PbGe2Si5 [Pmm2, no. 25], +2.4% uniaxial strain along [001] by DFT (r2SCAN) → volume per atom 23.0 Å³ per atom
V3PbC [Cmcm, no. 63] by DFT-PBEsol → volume per atom 14.0 Å³ per atom
Fe9Al2Si [P-3m1, no. 164] by PET-OMat-S (machine-learned potential) → C44 46.03 GPa, Poisson's ratio from the Hill-averaged bulk and shear moduli 0.338, polycrystalline longitudinal elastic wave velocity vl 5.531 km s⁻¹, polycrystalline shear wave velocity 2.736 km s⁻¹, Debye temperature from elastic constants 400.1 K
C28H22O2S4 [P21/c, no. 14], at 0.5 GPa by HSE06+D3(BJ) (remark: doubtful: the cell isn't fully relaxed) → calculated energy gap 1.75 eV
UBi2 [Pnma, no. 62] by MACE-MPA-0 (machine-learned potential) → lowest optical-branch frequency at the BZ center (negative for an imaginary mode) 36.02 cm^-1
CrS2 [Fmm2, no. 42] by EV93 → calculated energy gap 0.64 eV
Pb2TiSnO6 [Pmm2] by DFT-PBEsol → lowest optical-branch frequency at the BZ center (negative for an imaginary mode) -32.16 cm^-1, mean high-frequency relative permittivity 6.482, n_avg (long-wavelength limit, mean over directions) 2.546
Sc5Pt4Si [P4/mmm, no. 123] by vdW-DF (remark: doubtful: it includes the strain energy of another functional's geometry) → ΔHf -1.13 eV/atom
CuGaCl4 [P-1, no. 2] by SevenNet-0+D3(BJ) (machine-learned potential) → bulk modulus K 16 GPa
K3NaAu2As2 [Pm], at 2 GPa by PET-OMAD-S (machine-learned potential) → volume per atom 25.2 Å³ per atom
Zn4NiMnGa2 [P4/mmm, no. 123] by DFT-PBEsol (remark: not the ground state; without LO-TO splitting) → highest optical phonon frequency at Γ 227 cm^-1
FePd4Mn4 [C2/m, no. 12] by DFT (r2SCAN) (remark: not the ground state; doubtful: it relaxed to a cell whose proportions differ from the given one's by over 8%) → calculated energy gap 0.00 eV
PbSnS2 [Amm2, no. 38] by rVV10 → CBM effective mass 0.24 m_0
B3Al4As6P [Imm2, no. 44] by DFT-PBEsol → calculated direct band gap 0.167 eV
delafossite LaCuO2 [R-3m], -1.6% biaxial strain in the (10-10) plane by DFT-PBEsol → volume per atom 17.4 Å³ per atom [experimental value: unstrained LaCuO2 (R-3m): volume = 18.10 Å³/atom (diffraction)]
Ta6Mo [I4/mmm, no. 139], -1.5% biaxial strain in the (110) plane by DFT-PBEsol → D(E) averaged from about 0.2 eV below to about 0.2 eV above EF 1.139 states/eV per atom, strain energy 6.727 meV/atom, ⟨σ∥⟩ (tension positive) -4.566 GPa
MgZrIrAl [F-43m, no. 216] by hybrid DFT (HSE06) → ΔHf -0.81 eV/atom
Nb3V3Fe2 [C2/m, no. 12] by SCAN+rVV10 → calculated energy gap 0.00 eV
NaCl-type SrO by DFT (r2SCAN) → harmonic average of the effective mass of holes over crystal directions 0.884 m_0
Hf5Fe4Ge [P4/mmm, no. 123] by DFT-PBEsol → D(E) averaged from about 0.2 eV below to about 0.2 eV above EF 0.493 states/eV per atom
CaTaO2 [C2/m, no. 12] by DFT (r2SCAN) → unit-cell edge length a 5.276 Å, lattice parameter b 3.034 Å, unit cell dimension c 6.139 Å, ρ 8.917 g cm⁻³, mean NN distance 2.281 Å, β (conventional cell) 106.5 °
NiAu3In [I4mm, no. 107] by DFT-PBEsol → ΔHf -0.01 eV/atom
Pt7Ni4 [P-1], +2% biaxial strain in the (010) plane, other dimensions held by DFT (r2SCAN) → magnetization M 0.56 μB per atom
Mo2FeGaN [P4/mmm, no. 123], on the lattice of Cr2FeGaN by DFT (r2SCAN) (remark: doubtful: a control may not isolate what it is meant to, or may not be quite as described) → mean NN distance 2.122 Å, avg. NN distance at the Mo site (2 neighbors) 1.982 Å
Ni3GaVSe8 [R3m, no. 160] by DFT (r2SCAN) (remark: doubtful: it includes the strain energy of another functional's geometry) → ΔHf -0.45 eV/atom
ScTi3Bi2P2 [P-3m1, no. 164], P3m1 order with 2% unlike pairs by r2SCAN+SOC (remark: doubtful: a label or description may not fit the structure that was computed) → D(E) averaged from about 0.4 eV below to about 0.4 eV above EF 0.569 states/eV per atom, energy per atom referenced to the P3m1-ordered phase with 24% unlike pairs -9.984 meV/atom
CsKTl2Pb2 [P4mm, no. 99] by hybrid DFT (HSE06) (remark: doubtful: the k-mesh, or the interpolation on it, may be too coarse) → D(E) averaged from about 0.2 eV below to about 0.2 eV above EF 0.191 states/eV per atom
Sc3Ni [Cmcm, no. 63] by DFT (r2SCAN) → volume per atom 20.8 Å³ per atom
In5GaAlP7 [R3m] by hybrid DFT (HSE06) → calculated energy gap 1.47 eV
ZnCdTe2 [P-4m2] by DFT (LDA) → harmonic average of the effective mass of holes over crystal directions 0.146 m_0
HfZr2SiC4 [P3m1, no. 156], at 10 GPa by TPSS → calculated direct band gap 0.923 eV
C6H8N8O8 [C2/m], at 6 GPa by HSE06+D3 → calculated energy gap 1.40 eV